{"compound": "ordered Li2CdSnSe0.5S3.5", "space_group": "P1", "method": "r²SCAN+rVV10", "mean atomic volume [Å^3/atom]": 23.5}
{"compound": "ZnSnP2", "space_group": "R-3m", "method": "r²SCAN+rVV10", "mean atomic volume [Å^3/atom]": 22.8}
{"compound": "Ti10Sn2C9", "space_group": "P-3m1", "method": "r2SCAN", "mean atomic volume [Å^3/atom]": 11.7}
{"compound": "BeHf4Zr2Cl12", "space_group": "P-1", "method": "r²SCAN+rVV10", "mean atomic volume [Å^3/atom]": 24.4}
{"compound": "Hg5Cd5Te2S8", "space_group": "P21", "method": "r²SCAN+rVV10", "mean atomic volume [Å^3/atom]": 26.9}
{"compound": "Mg2Cu", "space_group": "Fddd", "measured": "volume = 18.22 Å³/atom (diffraction)", "method": "r2SCAN", "mean atomic volume [Å^3/atom]": 17.6}
{"compound": "Sr3GeO5", "space_group": "P4/ncc", "method": "r2SCAN", "mean atomic volume [Å^3/atom]": 15.4}
{"compound": "Na2ZnSi2P4", "space_group": "P-4m2", "method": "r²SCAN+rVV10", "mean atomic volume [Å^3/atom]": 18.8}
{"compound": "ordered AgAlSe0.5S1.5", "space_group": "C2", "method": "HSE06", "mean atomic volume [Å^3/atom]": 22.2}
{"compound": "Cr2(TeO3)3", "space_group": "P-3c1", "method": "r2SCAN", "mean atomic volume [Å^3/atom]": 16.0}
{"compound": "CsPt3Ga4", "space_group": "P4/mmm", "method": "r2SCAN", "mean atomic volume [Å^3/atom]": 23.0}
{"compound": "Mo2Te3Se", "space_group": "P21/m", "method": "r²SCAN+rVV10", "mean atomic volume [Å^3/atom]": 24.5}